Simulation summary

With r²SCAN, we obtain for cubic Ga4N3P in P-43m, cubic (using the Al4PN3 cell parameters) a calculated band gap of 0.2 eV.
With r²SCAN, we obtain for WMoN2 in Pmma a lattice constant a of 5.735 Å, a lattice constant b of 2.847 Å, a lattice constant c of 4.931 Å, a density of 12.70 g/cm³, a mean distance to the nearest neighbour of 2.172 Å and a shortest distance from Mo to its first shell of neighbours of 2.190 Å.
Calculations on GaAl2As2Sb in P3m1 with B3PW91 yield a calculated smallest direct gap of 1.094 eV.
Calculations on orthorhombic HfO8TiZr2 in C222, orthorhombic (-3% [100] uniaxial strain) with r²SCAN yield a volume of 13 Å³/atom.
Calculations on orthorhombic CuNaS4Y2 in Cmcm, orthorhombic (+0.75% [001] uniaxial strain) with GGA-PBEsol yield a volume of 21 Å³/atom.
Calculations on tetragonal palladium(IV) oxide in I41/amd, tetragonal with GGA-PBEsol yield a volume of 12 Å³/atom.
Calculations on Ga2AlPAs2 in Imm2 (+0.5% biaxial strain in the (001) plane) with GGA-PBE yield a calculated band gap of 1.0 eV.
With GGA-PBEsol, we obtain for alpha-gallium sesquioxide in R-3c, rhombohedral ((0001) biaxial strain, ε = -3%) a strain normal to the (0001) plane of 2.417 %.
With PET-MAD-S 1.6 (machine-learned potential), we obtain for a sheet of C (-2% uniaxial strain in its plane, at right angles to a shortest lattice vector) (remark: without LO-TO splitting) a highest zone-center phonon frequency of 1400 cm-1.
Calculations on tetragonal AlNi6Pd in P4/mmm, tetragonal ((001) biaxial strain, ε = -1.6%) with PET-OMat-S (machine-learned potential) yield a volume of 11 Å³/atom.
Calculations on rhombohedral Sb in R-3m with CHGNet 0.3.0 (machine-learned potential) (remark: doubtful: it relaxed to a cell whose proportions differ from the given one's by over 8%) yield a volume of 31 Å³/atom. As measured, Sb (R-3m) has a volume of 29.99 Å³/atom (78 K, diffraction).
With GGA-PBE, we obtain for trigonal Al2NP in P3m1, trigonal (under an applied pressure of 20 GPa) a change in volume of -12.87 %.
Calculations on monoclinic GeNi2Si in P21, monoclinic with GGA-PBE yield a volume of 12 Å³/atom.
Calculations on monoclinic GePd2Si in P21, monoclinic with r²SCAN+rVV10 yield a density of states within about 0.2 eV of the Fermi level of 0.256 states/eV per atom.
With MACE-MPA-0 (machine-learned potential), we obtain for monoclinic AlInN3Y in P21, monoclinic a formation energy of -1.0 eV/atom.
With GGA-PBEsol, we obtain for rhombohedral CdSeTeZn in R3m, rhombohedral (sheared by +2.4% between the [1-100] and [0001] axes) a mean electron effective mass of 0.07 m_e.
With GFN1-xTB (tight binding), we obtain for GeSi2 in Cm (-0.8% uniaxial strain along [010]) an energy relative to the unstrained cell of 0.523 meV/atom and a uniaxial stress, positive in tension of -0.837 GPa.
With PET-OMat-S (machine-learned potential), we obtain for Cl8CoLi6 Suzuki phase ((001) biaxial strain, ε = -3.6%) a volume of 17 Å³/atom. In the lab, unstrained Cl8CoLi6 (Fm-3m) shows a volume of 17.99 Å³/atom (diffraction).
Calculations on Be2NiAgAl2 in Pm (at 12 GPa) with LAK yield a density of states within about 0.4 eV of the Fermi level of 0.277 states/eV per atom.
Calculations on h-boron nitride ((0001) biaxial strain, ε = +1.2%) with vdW-DF-cx yield a mean electron effective mass of 0.44 m_e.
Calculations on beta-trisilicon tetranitride with revPBE yield an energy relative to the I-43d structure of -97.06 meV/atom.
Calculations on tetragonal potassium metaniobate in P4mm, tetragonal ((001) biaxial strain, ε = +2.25%) with HSE06@PBE yield a calculated band gap of 3.4 eV.
With PBE+D3, we obtain for hexagonal Au6CSi2 in P-62m, hexagonal a density of states within about 0.2 eV of the Fermi level of 0.341 states/eV per atom.
With GGA-PBEsol, we obtain for trigonal CdCu2O4Sn in P-3m1, trigonal ((10-10) biaxial strain, ε = +0.5%) (remark: doubtful) a density of states within about 0.2 eV of the Fermi level of 0.426 states/eV per atom.